rhombohedral SrMgTl2Cl6 (R-3) by PBEsol → lowest zone-center optical phonon frequency (negative if imaginary) 34.34 cm^-1, orientationally averaged electronic relative permittivity ε_r,∞ 3.457, n_∞ (orientational average) 1.859, Δn (n_e − n_o) -0.041
hexagonal MgTi4InN2 (P-6m2) by r²SCAN+SOC → average DOS within approximately ±0.2 eV of the Fermi level 0.558 states/eV per atom
cubic scandium monoselenide (ScSe) (F-43m) by MS-PBEl → atomic volume 28.1 A^3/atom; vs experiment: ScSe (Fm-3m): volume 20.09 Å³/atom (diffraction)
orthorhombic TaMo5 (Cmmm), at 15 GPa by EAM (force field) → lowest zone-center optical phonon frequency (negative if imaginary) 144.7 cm^-1
MoSi2-type Ti2Pd by r²SCAN → bulk modulus B 153 GPa
trigonal Pt2Zn2Ge (P-3m1) by PBEsol → resistivity ρ at 300 K 17.3 uOhm cm
monoclinic Sc4SbTe4 (C2/m) by TPSS → calculated E_gap 0.00 eV
monoclinic Ta2VMnCo2 (C2/m) by PBEsol → net magnetization 0.15 μ_B/atom
rhombohedral Au3NbSeTe3 (R3m) by TPSSh → calculated E_g (direct) 1.821 eV
monoclinic Li2YSbTe2Se2 (P2/m) by WC (remark: doubtful: it includes the strain energy of another functional's geometry) → excess enthalpy over a mechanical mixture of P2/m Li2YSbTe4 and P2/m Li2YSbSe4 45.50 meV per atom
tetragonal Fr4Na4Te3Se (I4mm), +1% uniaxial strain along [110] by r²SCAN → lowest zone-center optical phonon frequency (negative if imaginary) 28.14 cm^-1
trigonal Pt2CuAl2 (P3m1) by EAM (force field) → atomic volume 15.5 A^3/atom
cubic Y3TiO (Pm-3m), on the lattice of Y3ZrO by HSE06 → average DOS within approximately ±0.2 eV of the Fermi level 1.281 states/eV per atom
monoclinic Sn7C (Pm) by SCAN (remark: doubtful: it includes the strain energy of another functional's geometry) → ΔH_f 0.42 eV atom⁻¹
orthorhombic Ga2BSb3 (Imm2) by HSE06 → calculated E_gap 0.58 eV
cubic NiZrF6 (Fm-3m), -1.5% biaxial strain in the (001) plane by HSE06 → ρ 3.487 g cm⁻³, mean NN distance 1.976 Å, d_min(Zr–first shell) 1.989 Å, longest Zr–neighbour distance in the first coordination sphere 2.007 Å, out-of-plane strain normal to (001) 0.432 %
In2AlP3 (Cmc21) by r²SCAN → lowest zone-center optical phonon frequency (negative if imaginary) 62.51 cm^-1, lattice thermal conductivity (κ_xx + κ_yy + κ_zz)/3 at 300 K 29.32 W/(m·K), average κ_L at 300 K (isotopically pure) 29.40 W/(m·K)
tetragonal HfZrRu2Sb2 (P-4m2), +1.2% uniaxial strain along [110] by HSEsol → average DOS within approximately ±0.2 eV of the Fermi level 0.999 states/eV per atom, energy difference ΔE with respect to the unstrained lattice 1.393 meV per atom, stress along the uniaxial loading direction (positive for tension) 1.925 GPa
Mg2Hg2Se3Te (P3m1), -1% biaxial strain in the (0001) plane by PBEsol → energy difference ΔE with respect to the unstrained lattice 1.382 meV per atom, average of the two in-plane principal stresses (tension taken as positive) -0.764 GPa
tetragonal Nb3Mn2Pd (P4/mmm) by HSE06 → atomic volume 14.9 A^3/atom
cubic LiScIrSb (F-43m) by HSE06 → calculated E_g (direct) 1.542 eV
tetragonal NiZnAl (P42/mmc) by PBEsol → c33 274.3 GPa, c44 62.64 GPa, intraband plasma frequency ω_p (isotropic average) 6.449 eV, unscreened plasma energy in the basal plane 7.012 eV, free-carrier plasma energy in the c direction 5.144 eV, mean ρ_0 × λ over crystal directions 9.954 10⁻¹⁶ Ω m²
tetragonal Hf2TiCN2 (I4/mmm) by r²SCAN → atomic volume 11.3 A^3/atom
Ag2GeSe2Te (Cmc21) by HISS+SOC → calculated E_g (direct) 1.141 eV
CuPt-ordered Ga2PAs (R3m), +0.5% biaxial strain in the (0001) plane by TASK → calculated E_g (direct) 2.034 eV; vs experiment: GaP0.5As0.5 (alloy, F-43m): smallest direct gap 2.04 eV (polycrystal, 1e+17 carriers per cm³, 300 K, electroreflectance)
rhombohedral Ti3W3Au2 (R32) by MS-PBEl → average DOS within approximately ±0.2 eV of the Fermi level 0.926 states/eV per atom
trigonal Al3P2As (P3m1), +1.5% biaxial strain in the (0001) plane by ωB97X → calculated E_g (direct) 7.567 eV
orthorhombic K2TaNbO6 (Imm2) by r²SCAN → calculated E_g (direct) 2.504 eV
cubic NiCuTe (F-43m), -3% biaxial strain in the (001) plane, other dimensions held by LDA → lowest zone-center optical phonon frequency (negative if imaginary) 141.1 cm^-1
cubic RhCo7 (Fm-3m) by HSE06 → atomic volume 11.8 A^3/atom
tetragonal Ti2NiAu (P4mm), -2.4% biaxial strain in the (100) plane by PBEsol → average DOS within approximately ±0.2 eV of the Fermi level 0.798 states/eV per atom, ⟨v_F⟩ 2.832 10⁵ m/s, energy difference ΔE with respect to the unstrained lattice 9.760 meV per atom, average of the two in-plane principal stresses (tension taken as positive) -4.185 GPa
monoclinic MgGa4O7 (C2/c), at 3 GPa by PBEsol → atomic volume 12.0 A^3/atom